DFT results

- La4Ti3O12 (lanthanum titanium oxide) [R-3], biaxially strained by +1.2% in the (11-20) plane: PBEsol volume 12.2 Å³ per atom [measured: unstrained La4Ti3O12 (R-3): volume 12.33 Å³/atom (diffraction)]
- PbCd2S3 [Imm2], +3% uniaxial strain along [001]: MACE-MPA-0 (machine-learned potential) total energy per atom referenced to zero strain 1.187 meV/atom, uniaxial stress (tension positive) 0.472 GPa
- vacancy-ordered double perovskite cesium hafnium bromide [Fm-3m], lattice parameters set to Cs2HfCl6 values: HISS (remark: without LO-TO splitting) maximum zone-center phonon frequency (no LO-TO splitting) 214 1/cm
- MgAgBi intermetallic [P4/nmm]: HSE06 volume 23.7 Å³ per atom
- hexagonal PtSn: HSE06 calculated bandgap 0.00 eV [measured: band gap 0 eV (B8_1, a metal, no gap)]
- tin dioxide (SnO2) [C2/m]: r2SCAN D_calc 5.949 g/cm^3, nearest-neighbor distance averaged over all atoms 1.988 Å, a-axis lattice constant 13.01 Å, b-axis length 3.971 Å, cell length c 6.812 Å, lattice angle β of the conventional cell 107.1 deg [measured: SnO2 (cassiterite, P42/mnm): density 6.99 g/cm³ (pure material)]
- BaAlGaO4 (barium aluminum gallium oxide) [P1]: rev-vdW-DF2 (remark: doubtful: it includes the strain energy of another functional's geometry) energy of mixing ΔE_mix (reference states: BaAl2O4 and BaGa2O4, both in space group C2) 6.074 meV/atom
- VNiC (vanadium nickel carbide) [P-62m]: LDA (VWN) net magnetic moment μ 0.00 μ_B/atom
- SOCl2 [P21/m]: r2SCAN+D3(BJ)-ATM wavenumber of the lowest-lying optical phonon at the Brillouin zone centre (negative if imaginary) 38.78 1/cm, direction-averaged optical dielectric constant 2.793, long-wavelength refractive index n∞ averaged over polarisation directions 1.671
- Sn2PtS4Se2 [C2/m]: PET-MAD-S 1.6+D3(BJ) (machine-learned potential) volume 22.7 Å³ per atom
- Ba4Ga4AlSi3 (barium gallium aluminum silicide) [I-42m]: MACE-MPA-0 (machine-learned potential) G_VRH 15.42 GPa, Hill Young's modulus EH 40.29 GPa, maximum zone-centre phonon frequency ω_max of the modelled cell 229.3 1/cm, energy of mixing ΔE_mix (reference states: BaGaAl and BaGaSi, both in space group P4/nmm) 8.703 meV/atom, ν (Hill average) 0.307, isotropic aggregate VP 3.432 km/s
- In4P3Sb [Amm2], biaxially strained by +0.75% in the (100) plane: PET-MAD-S 1.6 (machine-learned potential) volume 28.1 Å³ per atom
- Mn2PtSn intermetallic [F-43m]: SCAN (remark: not the ground state) average DOS within approximately ±0.2 eV of the Fermi level 1.119 states/eV per atom, mean magnitude of the group velocity on the Fermi surface 2.254 10⁵ m/s, spin polarisation near the Fermi level -73.77 %, maximum local spin moment 3.995 Bohr magnetons
- AgSbS [C2/m], at 1.5 GPa: r2SCAN wavenumber of the lowest-lying optical phonon at the Brillouin zone centre (negative if imaginary) 26.79 1/cm
- RaMgPH [P3m1], biaxially strained by +0.5% in the (0001) plane: PBEsol static dielectric constant ε0 15.2
- LiCuSc2Se4 (lithium copper scandium selenide) [I-42m]: PBEsol calculated direct band gap 1.568 eV